{"formula": "ordered Mg0.75Zn0.25O", "sg": "Pm-3m", "case": "+2% equibiaxial strain in (001)", "xc": "GW (G₀W₀@PBE)", "computed band gap [eV]": 3.96}
{"formula": "ordered ZrS0.25Se0.25Te1.5", "case": "nanosheet", "xc": "PBE+D3(BJ)", "work function [eV]": 4.88}
{"formula": "ordered Li2TiSi0.5Ge0.5O5", "sg": "P-4m2", "case": "+2.4% equibiaxial strain in (001)", "xc": "PBEsol", "mean electron mass [m_e]": 2.62}
{"formula": "B2 CoSi", "xc": "PBE", "density of states within about 0.2 eV of the Fermi level [states/eV per atom]": 0.846, "spin polarisation near the Fermi level [%]": -57.43, "largest spin moment on one atom [μB]": 0.552}
{"formula": "VPtS2Se2", "sg": "C2/m", "case": "+1% [001] uniaxial strain", "xc": "r²SCAN+rVV10", "density of states within about 0.2 eV of the Fermi level [states/eV per atom]": 0.369, "spin polarisation near the Fermi level [%]": 57.08, "largest spin moment on one atom [μB]": 1.451}
{"formula": "wurtzite ZnSe", "sg": "P63mc", "xc": "PBEsol", "remark": "doubtful", "mean electronic relative permittivity": 7.268, "lab value": "ZnSe (cubic, F-43m): electronic permittivity 5.9"}
{"formula": "Ba2TiPbO6", "sg": "Fm-3m", "xc": "SevenNet-l3i5 (machine-learned potential)", "bulk modulus [GPa]": 137}
{"formula": "Sr2OSe", "sg": "R-3m", "xc": "PBE", "hole mass (harmonic mean over directions) [m_e]": 0.532}
{"formula": "Mg5ZnO6", "sg": "C2/m", "case": "-1% equibiaxial strain in (001)", "xc": "rigid-ion Morse (force field)", "energy relative to the unstrained cell [meV/atom]": 2.091, "mean in-plane stress, positive in tension [GPa]": -3.605}
{"formula": "Ti2CdPb", "sg": "Pmmm", "case": "+0.75% equibiaxial strain in (001)", "xc": "PET-OMAD-S (machine-learned potential)", "volume [Å³/atom]": 19.1}
{"formula": "monoclinic MnSb2S4", "sg": "C2/m", "case": "-0.75% equibiaxial strain in (001)", "xc": "HSEsol", "computed band gap [eV]": 1.60, "lab value": "unstrained MnSb2S4 (phase not stated): band gap 1.0 eV (600 to 750 K, thermal gap, electrical conductivity)"}
{"formula": "beta-Si3N4", "sg": "P63/m", "case": "+1.2% biaxial strain in the (0001) plane", "xc": "PBEsol", "remark": "without LO-TO splitting", "top optical phonon [cm-1]": 1019, "lab value": "unstrained Si3N4 (P63/m): highest zone-centre phonon 1047 cm⁻¹ (Raman)"}
{"formula": "CuAlO2", "sg": "R3m", "xc": "SevenNet-0 (machine-learned potential)", "lowest optical phonon at the zone centre (negative if imaginary) [cm⁻¹]": 66.79}
{"formula": "InSbTe3", "case": "sheet", "xc": "BLYP", "work function [eV]": 4.79}
{"formula": "TaMoN2", "sg": "P3m1", "xc": "PBEsol", "density [g/cm³]": 10.29, "mean distance to the nearest neighbour [Å]": 1.958, "lattice constant a [Å]": 3.074, "lattice constant c [Å]": 6.015, "mean distance from the Mo site to its 4 nearest neighbours [Å]": 2.031}
{"formula": "ZrF4", "sg": "P2/c", "xc": "r²SCAN+D3(BJ)", "density [g/cm³]": 4.609, "mean distance to the nearest neighbour [Å]": 2.112, "lattice constant a [Å]": 5.470, "lattice constant b [Å]": 4.965, "lattice constant c [Å]": 4.981, "β of the conventional cell [°]": 117.0, "lab value": "ZrF4 (C2/c): density 4.6 g/cm³ (289 K)"}
{"formula": "MoTiSe3Te", "sg": "P21/m", "case": "+1% [100] uniaxial strain", "xc": "LDA", "density of states within about 0.4 eV of the Fermi level [states/eV per atom]": 0.370, "energy relative to the unstrained cell [meV/atom]": 0.941, "uniaxial stress, positive in tension [GPa]": 1.325}
{"formula": "LiSbS2", "sg": "R-3m", "xc": "PBEsol", "elastic Debye temperature [K]": 332.9}
{"formula": "TiMo3C4", "sg": "P3m1", "xc": "WC", "density of states within about 0.2 eV of the Fermi level [states/eV per atom]": 0.485}
{"formula": "TiNi4Al", "sg": "F-43m", "case": "-2.4% equibiaxial strain in (001)", "xc": "MEAM (force field)", "volume [Å³/atom]": 12.0}
{"formula": "GaN", "sg": "P-6m2", "xc": "PBE0@PBE", "computed band gap [eV]": 3.14, "lab value": "GaN (phase not stated): band gap 3.5 eV (direct, at low temperature)"}
{"formula": "MnIrAl2", "sg": "P4/mmm", "xc": "r2SCAN", "density of states within about 0.2 eV of the Fermi level [states/eV per atom]": 0.475, "mean Fermi velocity [10⁵ m/s]": 5.079, "spin polarisation near the Fermi level [%]": -19.39, "largest spin moment on one atom [μB]": 2.812}
{"formula": "rock-salt LaP", "xc": "PBE", "bulk modulus [GPa]": 74, "lab value": "bulk modulus 67 GPa"}
{"formula": "BiSb3Te6", "sg": "R3m", "case": "-1.2% [1-100] uniaxial strain", "xc": "PBE+D3(BJ)", "energy relative to the unstrained cell [meV/atom]": 0.742, "uniaxial stress, positive in tension [GPa]": -0.611}